| compound | space group | case | theory | remark | result | experiment |
|---|---|---|---|---|---|---|
| Ga2Ge2Te5 | Cm | - | PET-OMat-S (machine-learned potential) | - | lowest optical phonon at the zone centre (negative if imaginary) -73.37 cm⁻¹ | - |
| Co2FeNi2Ru | Pm | +2% uniaxial strain along [010] | DFT (PBEsol) | - | magnetic moment 1.1 μB/atom | - |
| Mg3O5Zn2 | I4/mmm | - | DFT (LDA) | - | volume 9 Å³/atom | - |
| ZrSiO4 | R-3m | at 4 GPa | DFT (PBE) | - | change in volume -4.008 % | - |
| NbTe4W | P-6m2 | -3% uniaxial strain along [11-20], other dimensions held | rev-vdW-DF2 | - | density of states within about 0.2 eV of the Fermi level 0.628 states/eV per atom; energy relative to the unstrained cell 8.375 meV/atom; uniaxial stress, positive in tension -3.156 GPa | - |
| Hg4SeTe3 | R-3m | - | PET-OMAD-S (machine-learned potential) | - | bulk modulus 59 GPa | - |
| CuMnS2 | R-3m | - | DFT (PBE) | not the ground state | magnetic moment 1.0 μB/atom | - |
| Al2SeTe | R3m | - | PBE+D4 | - | elastic constant C13 11.43 GPa; elastic constant C33 35.08 GPa; elastic constant C44 9.47 GPa; Poisson's ratio (Hill average) 0.251 | - |
| Hg4SSe2Te | P3m1 | - | PET-OMAD-S (machine-learned potential) | - | shear modulus (Hill average) 12.96 GPa; Young's modulus (Hill average) 35.67 GPa; elastic constant C11 64.74 GPa; elastic constant C12 41.83 GPa; elastic constant C13 34.33 GPa; elastic constant C33 80.77 GPa | - |
| Al3As2P | P3m1 | at 2 GPa | DFT (PBEsol) | without LO-TO splitting | highest zone-center phonon 438 cm-1 | - |
| rutile-type silica | - | +3% uniaxial strain along [100] | DFT (PBEsol) | - | volume 8 Å³/atom | unstrained SiO2 (P42/mnm): volume = 7.75 Å³/atom (diffraction) |
| MoO6W | - | two-dimensional crystal, -1% biaxial strain in its plane | DFT (PBE) | doubtful | electron affinity 8.5 eV | - |
| SSeTa | P-3m1 | P-3m1 order with 25% unlike pairs | PBE+D3(BJ) | - | volume 20 Å³/atom | - |
| Cd2InVO6 | C2/m | - | hybrid DFT (HSE06) | - | calculated band gap 2.5 eV | - |
| AuNi3 | Imm2 | +1.5% biaxial strain in the (010) plane | DFT (PBEsol) | - | longest distance from Au to its first shell of neighbours 2.707 Å; strain normal to the (010) plane -1.246 % | - |
| MgO6Sn2Zn | Cm | - | DFT (PBE) | doubtful | hole mass (harmonic mean over directions) 5.162 m_e | - |
| aluminum dichloride | Pnna | - | DFT (r2SCAN) | - | calculated smallest direct gap 3.855 eV | - |
| O3-type sodium chromite | - | -3% uniaxial strain along [1-100] | DFT (PBEsol) | not the ground state | volume 10 Å³/atom | - |
| AsBrCd2 | P3m1 | - | DFT (PBE) | - | volume 33 Å³/atom | - |
| silver | - | - | DFT (r2SCAN) | - | elastic constant C44 45.96 GPa | C44 = 46 GPa (single crystal, 300 K) |
| OTe3Zn4 | P-43m | - | PBE+D4 | doubtful | density of states within about 0.2 eV of the Fermi level 0.132 states/eV per atom | - |
| CdPbSeTe | P3m1 | - | HSEsol | - | calculated smallest direct gap 1.604 eV | - |
| AlInO6Sc2 | R3 | +1% biaxial strain in the (0001) plane | DFT (LDA) | - | electron effective mass 0.50 m_e | - |
| SnGe2Sb2S6 | R3m | - | optB88-vdW | - | volume 25 Å³/atom | - |